* CoPd in Pmm2, spins ferromagnetic: GGA-PBEsol mean atomic volume 12.7 Å³ per atom
* orthorhombic Ag-Cu-Sn-Bi compound Ag₃Cu₃SnBi in Pmm2: GGA-PBEsol formation energy 0.10 eV atom⁻¹
* cubic barium aluminum tantalum oxide Ba₂AlTaO₆ in Fm-3m: MACE-MPA-0 (machine-learned potential) lowest ω_opt(Γ) (< 0 if imaginary) 133.0 cm^-1
* cubic ZnS: PET-OMAD-S+D3(BJ) (machine-learned potential) bulk modulus 81 GPa; vs measured: bulk modulus 77.1 GPa
* trigonal Al₃As₂Sb in P3m1, biaxially strained by +0.5% in the (10-10) plane: GGA-PBEsol hole effective mass (harmonic mean over directions) 0.228 m₀, E_strain 0.489 meV/atom, average in-plane stress (σ_xx + σ_yy)/2 (tensile > 0) 0.629 GPa
* ordered Cd₀.₅Zn₀.₅Cl₂, atomically thin sheet: LDA+U IP 7.86 eV
* tetragonal scandium niobium oxide ScNbO₄ in P-4m2: MS2 (remark: doubtful: it includes the strain energy of another functional's geometry) formation energy -3.05 eV atom⁻¹
* W3MoO12 in Pmm2, -1.6% biaxial strain in the (001) plane: GGA-PBEsol cell parameter a 5.216 Å, lattice parameter b 10.44 Å, lattice constant c 4.029 Å, ρ 6.355 g/cm³, average nearest-neighbour interatomic distance 1.803 Å, min. W–1NN distance 1.741 Å
* tetragonal Ga₃P₂As in I-4m2, keeping the In₃P₂As lattice: MACE-MPA-0 (machine-learned potential) bulk modulus 18 GPa
* Pb3Ge5 in P3m1: PET-OMat-S (machine-learned potential) (remark: without LO-TO splitting) highest Γ-point phonon frequency 231 cm^-1
* CsCl-type TiRu: GGA-PBE cell parameter a 3.082 Å, ρ 8.445 g/cm³, average nearest-neighbour interatomic distance 2.669 Å; vs measured: a = 3.06 Å (CsCl type)
* hexagonal HfB₂: GGA-PBE (remark: without LO-TO splitting) highest Γ-point phonon frequency 805 cm^-1